{"formula": "Fr2K2BrCl3", "sg": "Pm", "xc": "HSE06", "remark": "doubtful", "directional harmonic mean hole mass ⟨1/mh*⟩⁻¹ [mₑ]": 3.669}
{"formula": "tetragonal HfPtPdZn", "sg": "I-4m2", "xc": "HSE06", "V/N [Å^3/atom]": 15.9}
{"formula": "monoclinic ordered Al0.75In0.25Se2", "sg": "Cm", "xc": "r2SCAN+D3(BJ)", "electron band mass [mₑ]": 0.64}
{"formula": "trigonal Rb2LiAlF6", "sg": "P-3m1", "xc": "HSE06", "min. optical phonon freq. at Γ (imag. as negative) [1/cm]": 32.30}
{"formula": "orthorhombic ordered SrS0.25Se0.75", "sg": "Cmmm", "case": "with the lattice vectors of Ba4SSe3", "xc": "B3PW91", "computed energy gap [eV]": 3.57}
{"formula": "rhombohedral KSbF6", "sg": "R-3", "xc": "r2SCAN", "min. optical phonon freq. at Γ (imag. as negative) [1/cm]": 83.50, "average ε∞": 2.011, "direction-averaged n(0)": 1.418, "refractive index difference ne − no": 0.012}
{"formula": "ZrW2Mo2C5", "sg": "P3m1", "xc": "HSE06", "computed energy gap [eV]": 0.00}
{"formula": "trigonal Na3In2GaO6", "sg": "P-31m", "case": "under uniaxial strain of +1% in the [0001] direction", "xc": "DD-PBE0", "computed direct band gap [eV]": 4.856}
{"formula": "triclinic LaYO4", "sg": "P1", "xc": "PBEsol", "longitudinal sound velocity vl (polycrystalline) [km/s]": 5.549, "isotropic aggregate VS [km/s]": 2.991, "ΘD (elastic) [K]": 413.9}
{"formula": "AsP5", "sg": "Cm", "xc": "PET-MAD-S 1.6+D3(BJ) (machine-learned potential)", "formation energy from the elements [eV atom⁻¹]": 0.04}
{"formula": "B8 MgTe", "measured": "MgTe (F-43m): band gap 3.6 eV", "xc": "WC", "computed direct band gap [eV]": 1.862}
{"formula": "rhombohedral Ba2Zn3", "sg": "R-3m", "xc": "HSE06", "near-Fermi-level density of states (DOS, window half-width ≈ 0.2 eV) [states/eV per atom]": 0.974}
{"formula": "Nb4W3Al", "sg": "Pmmm", "xc": "MACE-MPA-0 (machine-learned potential)", "Hill shear modulus [GPa]": 69.29, "E_VRH [GPa]": 188.5, "ν (Hill average)": 0.360, "longitudinal sound velocity vl (polycrystalline) [km/s]": 5.224, "isotropic aggregate VS [km/s]": 2.441, "ΘD (elastic) [K]": 318.5}
{"formula": "KIrS2", "sg": "R3m", "case": "+1.5% uniaxial strain along [0001]", "xc": "PBEsol", "min. optical phonon freq. at Γ (imag. as negative) [1/cm]": 100.4}
{"formula": "rhombohedral Sr4N2HCl", "sg": "R-3m", "xc": "PBEsol", "εs": 17.9}
{"formula": "orthorhombic Ti2Rh2CoNi3", "sg": "Fmmm", "xc": "LDA", "magnetization M [μB per atom]": 0.13}